InNiO$_3$ (space group P6$_3$/mmc)
functional: r²SCAN
volume: 11 Å³ per atom

Ni$_4$ZnO$_5$ (space group I4/m)
functional: r²SCAN+U
net moment: 0.0 μB per atom

Ga$_2$ZnIr$_2$OsGe$_2$ (space group P-4n2)
functional: HSE
theoretical least direct gap: 0.39 eV

Nb$_3$LaO$_8$ (space group Amm2)
functional: r²SCAN, for the best-conducting or the mean polarisation
photon energy at which transitions between bands give an ε2 of 1 for the best-conducting or the mean polarisation: 0.31 eV
energy of the lowest plasmon for the best-conducting or the mean polarisation: 2.20 eV

brookite TiO$_2$ (space group Pbca)
functional: HSE
remark: with a line 94% as strong at 243 cm⁻¹
frequency of the strongest infrared line in HSE06: 218 cm⁻¹

TlOCN (space group Ima2)
functional: r²SCAN
energy of formation: -0.5 eV per atom

BeZr$_3$B$_5$ (space group P-62m), spin-orbit: if heavy
functional: phonons alone in r²SCAN, at 300 K
phonon-limited resistivity at 300 K in r2SCAN, with any correction for spin-orbit coupling: 8.96 μΩ cm
mean free path of electrons at 300 K in r2SCAN, with any correction for spin-orbit coupling: 18.7 nm

Ta$_2$SnMg$_2$O$_9$ (space group R-3c), (10-17)-oriented surface
functional: r²SCAN
remark: may be polar
surface energy: 1.4 J/m²

orthorhombic MnCaO$_3$
functional: r²SCAN+U
bulk modulus: 194 GPa
expt.: bulk modulus 195 GPa (orthorhombic perovskite, 300 K, synchrotron powder XRD in diamond anvil cell)

GaV$_3$C$_2$ (space group P6$_3$/mmc)
functional: r²SCAN, from the Fermi surface
mean plasma frequency: 3.56 eV

CuMgPd2O4 (space group F222), temperature: 300
functional: Boltzmann equation in PET-OMat, on a structure that the potential relaxed and DFT didn't
mean lattice thermal conductivity at 300 K by the Boltzmann equation in a learned potential: 29.37 W/(m K)
lattice thermal conductivity in its best direction at 300 K by the Boltzmann equation in a learned potential: 31.34 W/(m K)
lattice thermal conductivity in its worst direction at 300 K by the Boltzmann equation in a learned potential: 27.80 W/(m K)
ratio of the best direction's lattice thermal conductivity to the worst's at 300 K by the Boltzmann equation in a learned potential: 1.13
mean lattice thermal conductivity with one isotope of each element at 300 K by the Boltzmann equation in a learned potential: 30.66 W/(m K)
mean width of the phonons, as a share of their frequency, at 300 K by the Boltzmann equation in a learned potential: 0.90 %

CuAu-ordered InAgS$_2$
functional: r²SCAN+rVV10
theoretical band gap: 0.6 eV
expt.: InAgS2 (orthorhombic): band gap 1.98 eV (bulk value)

Cu2BN (space group P-3m1)
functional: r²SCAN
plasma frequency along a: 6.61 eV
plasma frequency along b: 6.61 eV
plasma frequency along c: 0.03 eV

Al$_2$ZnSiN$_4$ (space group I-4)
functional: r²SCAN
energy of formation: -1.3 eV per atom

Rh$_2$W (space group Cmcm)
functional: r²SCAN
net moment: 0.0 μB per atom

Mg$_2$Ca$_2$N (space group R-3m)
functional: vdW-DF3-opt2
volume: 24 Å³ per atom

Ga$_4$PtCo$_3$ (space group P4/mmm)
functional: r²SCAN
bulk modulus: 183 GPa

BiRhHf (space group P6$_3$mc)
functional: Meep, on r²SCAN
wire-grid extinction ratio at 365 nm: 37.5 dB
wire-grid transmittance at 365 nm: 64 %

IrP$_2$ (space group Fdd2), wavelength: 630, thickness: 600, diameter: 10, bias: 0.5, gap: HSE06, bands: semilocal, shift: -0.037
functional: HSE06, with r²SCAN's spin-orbit correction and a shift set by hand
remark: with an input set by hand
theoretical band gap in the photodiode: 1.05 eV

NaKP$_6$ (space group P1), temperature: 300
functional: Boltzmann equation in PET-MAD, on a structure that the potential relaxed and DFT didn't
mean width of the phonons, as a share of their frequency, at 300 K by the Boltzmann equation in a learned potential: 9.50 %

BeNaP (space group P6$_3$/mmc)
functional: HSE06 with spin-orbit coupling where it matters, at 300 K
density-of-states mass of the electrons in HSE06: 2.26 mₑ

Nb$_4$SeS$_3$ (space group P-6m2)
functional: GGA-PBEsol
shear modulus: 100 GPa
Young's modulus: 253 GPa

ScWB4 (space group Pbam), temperature: 300
functional: Boltzmann equation in PET-OMat, on a structure that the potential relaxed and DFT didn't
mean lattice thermal conductivity at 300 K by the Boltzmann equation in a learned potential: 23.63 W/(m K)
mean lattice thermal conductivity with one isotope of each element at 300 K by the Boltzmann equation in a learned potential: 24.73 W/(m K)
mean width of the phonons, as a share of their frequency, at 300 K by the Boltzmann equation in a learned potential: 0.49 %
share of the lattice thermal conductivity that is tunnelling between modes at 300 K by the Boltzmann equation in a learned potential: 1.00 %
share of the heat-carrying phonons' scattering that is by four-phonon collisions at 300 K by the Boltzmann equation in a learned potential: 1.9 %
free path beyond which half of the heat is carried at 300 K by the Boltzmann equation in a learned potential: 149.7 nm

AuCu$_8$Ag$_3$O$_6$ (space group C2/m), temperature: 600, bands: hse06, carriers: electrons, doping: 19
functional: phonons at Γ and the response to a field (r²SCAN+U)
static permittivity, as AMSET was given it: 8.7
polar phonon's effective energy: 20 meV